First-principles data

Crystal, Symmetry, Case, Theory, Volume [Å³ per atom], experiment
HfZrCl8, P2, -0.75% biaxial strain in the (001) plane, r2SCAN+D3(BJ), 27, -
1:2 ordered perovskite barium magnesium niobium oxide, -, -, r2SCAN meta-GGA, 14, volume 13.65 Å³/atom (diffraction)